According to LDA, S4 Sb1 V1 (space group P-6m2, No. 187) has a density of states within about 0.2 eV of the Fermi level of 0.685 states/eV per atom, a spin polarisation near the Fermi level of -21.12 % and a largest spin moment on one atom of 0.464 μB.

At the LDA level, Pd5 Ti1 (space group F-43m, No. 216) shows a density of states within about 0.2 eV of the Fermi level of 0.797 states/eV per atom.

At the rev-vdW-DF2 level, Au1 Bi8 Pd1 (space group C222, No. 21) (-3% equibiaxial strain in (100), other strain components zero) shows a density of states within about 0.2 eV of the Fermi level of 0.562 states/eV per atom.

According to PBE, Si6 Ta2 V1 (space group C222, No. 21) (biaxial ε$_{∥}$ = +1.5%, (001) plane) has a density of states within about 0.2 eV of the Fermi level of 0.392 states/eV per atom, an energy relative to the unstrained cell of 7.483 meV/atom and a mean in-plane stress, positive in tension of 5.587 GPa.

At the PBEsol level, ordered Sn$_{0.5}$Ge$_{0.5}$ (space group P6$_{3}$mc, No. 186) (remark: doubtful) shows a density of states within about 0.2 eV of the Fermi level of 0.040 states/eV per atom.

According to PBE+D3(BJ), Al1 Cl2 Pd3 Zr2 (space group I-4m2, No. 119) (at p = 1 GPa) has a density of states within about 0.2 eV of the Fermi level of 0.534 states/eV per atom.

According to SCAN, Hf2Ag (space group I4/mmm) (at 1.5 GPa) has a density of states within about 0.2 eV of the Fermi level of 0.365 states/eV per atom and a mean Fermi velocity of 5.077 10⁵ m/s.

At the AM05 level, Ag1 Co2 Rh1 (space group P3m1, No. 156) shows a density of states within about 0.2 eV of the Fermi level of 0.807 states/eV per atom, a mean Fermi velocity of 3.659 10⁵ m/s, a spin polarisation near the Fermi level of -20.60 % and a largest spin moment on one atom of 1.734 μB.

At the PBEsol level, platinum (space group Fm-3m, No. 225) shows a density of states within about 0.2 eV of the Fermi level of 1.767 states/eV per atom, a mean Fermi velocity of 4.371 10⁵ m/s, a Drude plasma energy (mean over directions) of 8.878 eV and a resistivity times mean free path, ρλ (mean over directions) of 3.451 10⁻¹⁶ Ω m². In experiments on it, the plasma energy is 5.15 eV (Drude fit by eye to infrared optical constants).

According to AM05+SOC, Al1 Mo1 Ru2 (space group Fm-3m, No. 225) has a density of states within about 0.2 eV of the Fermi level of 0.898 states/eV per atom and a mean Fermi velocity of 2.513 10⁵ m/s.

At the r2SCAN level, fcc nickel shows a density of states within about 0.2 eV of the Fermi level of 1.410 states/eV per atom, a mean Fermi velocity of 3.240 10⁵ m/s, a spin polarisation near the Fermi level of -80.23 % and a largest spin moment on one atom of 0.803 μB. When it is measured, the ordered moment is 0.6 μB (fcc, for Ni, 0 K, neutron diffraction).

At the PBE level, Bi2 In2 K1 Y1 (space group Pmm2, No. 25) (at p = 3 GPa) shows a density of states within about 0.2 eV of the Fermi level of 0.393 states/eV per atom.

At the PBEsol level, fluorite PrO$_{2}$ (at p = 4 GPa) shows a density of states within about 0.2 eV of the Fermi level of 2.552 states/eV per atom, a mean Fermi velocity of 0.474 10⁵ m/s, a spin polarisation near the Fermi level of 100 % and a largest spin moment on one atom of 1.101 μB. In experiments on PrO2 (Fm-3m) at ambient pressure, the ordered moment is 0.6 μB (for Pr, low temperature, approximate value).

At the PBEsol level, FeNi3 (space group Cmmm) shows a density of states within about 0.2 eV of the Fermi level of 1.058 states/eV per atom, a spin polarisation near the Fermi level of -69.20 % and a largest spin moment on one atom of 2.632 μB. In the lab, FeNi3 (Cu3Au type (L1_2), Pm-3m) shows an ordered moment of 2.97 μB (for Fe, 298 K, neutron diffraction and magnetization).

According to PBE+SOC, Mo (space group Im-3m) has a density of states within about 0.2 eV of the Fermi level of 0.624 states/eV per atom.

According to PBEsol, Co4 Cr1 Fe1 Ge2 (space group R-3m, No. 166) (biaxial ε$_{∥}$ = -2%, (0001) plane) (remark: doubtful: the average over energy may be far from the value at the Fermi level itself, and can even change the other way) has a density of states within about 0.2 eV of the Fermi level of 0.603 states/eV per atom and a spin polarisation near the Fermi level of 14.79 %.

According to PBEsol, La1 Ru3 Si2 (space group P6/mmm, No. 191) (with the lattice vectors of ThRu$_{3}$Si$_{2}$) has a density of states within about 0.2 eV of the Fermi level of 0.906 states/eV per atom.

At the SCAN level, ordered AgGa$_{0.5}$Al$_{1.5}$ (space group Pmmm, No. 47) (at p = 3 GPa) shows a density of states within about 0.2 eV of the Fermi level of 0.367 states/eV per atom.

According to PBE, Nb1 Ti1 (space group I4$_{1}$/amd, No. 141) has a density of states within about 0.2 eV of the Fermi level of 1.661 states/eV per atom.

At the PBE level, Au2 In1 Ni1 Sn1 (space group P3m1, No. 156) (at p = 4.5 GPa) shows a density of states within about 0.2 eV of the Fermi level of 0.397 states/eV per atom.

According to r2SCAN, Ba3 P1 (space group P6$_{3}$/mcm, No. 193) has a density of states within about 0.2 eV of the Fermi level of 0.923 states/eV per atom.

At the PBE level, a 2D slab of Sn1 Te4 Zr1 shows a density of states within about 0.2 eV of the Fermi level of 0.357 states/eV per atom and a mean in-plane Young's modulus of the sheet of 31.07 N/m.

According to LDA (VWN), Hf1 Se4 Ta1 (space group P-6m2, No. 187) has a density of states within about 0.2 eV of the Fermi level of 0.534 states/eV per atom.

According to r2SCAN, Heusler Ni$_{2}$MnSn has a density of states within about 0.2 eV of the Fermi level of 0.531 states/eV per atom, a mean Fermi velocity of 5.578 10⁵ m/s, a spin polarisation near the Fermi level of -24.81 % and a largest spin moment on one atom of 3.806 μB.